[PET-OMat-S (machine-learned potential)] Au2Pb (space group Fd-3m), neutral gold vacancy (V_Au), 24-atom supercell, Pb-rich conditions: E_form = 0.4 eV
[GGA-PBEsol] hexagonal ZnTe (space group P63mc): theoretical widest DOS gap near the Fermi level EF = 1.258 eV, theoretical electronic gap between occupied and empty levels = 1.258 eV [experiment: ZnTe (P63mc): band gap = 2.3 eV (nanostructure, micro-photoluminescence of single nanowires at room temperature)]
[r2SCAN+D3(BJ)-ATM+SOC] TiNb2TaC4 (space group P2/m), neutral antisite titanium on the tantalum sublattice (Ti_Ta), cell size N_atoms = 32: DOS near EF (about ±0.4 eV) = 0.321 states/eV per atom
[vdW-DF-C09] CaH12O6I2 (space group P321), selenium substitutional on iodine (Se_I), on 1 of 4 sublattice sites: total spin moment ms of the cell = 1 Bohr magnetons, maximum site-projected spin moment = 0.647 Bohr magnetons
[GGA-PBEsol] InGa2AsSb2 (space group P3m1), (11-20) face, slab thickness = 4.3 Å: E_vac − E_VBM = 4.9 eV
[GGA-PBEsol] Na2LiSbO4 (space group P-6m2), (11-20) face, slab thickness = 7.2 Å: mean distance to the closest neighbouring atom = 1.978 Å, extent of the slab's atomic coordinates along the surface normal = 6.834 Å, minimum distance between any two atoms = 1.810 Å
[SevenNet-l3i5 (machine-learned potential)] PbTi3 (space group P63/mmc), (0001) face, slab thickness = 7.0 Å: surface energy σ = 1.0 J/m^2
[SevenNet-0 (machine-learned potential)] Na2MnCl4 (space group Pbam), (0 1 0) face, slab thickness = 18.1 Å: surface energy σ = 0.3 J/m^2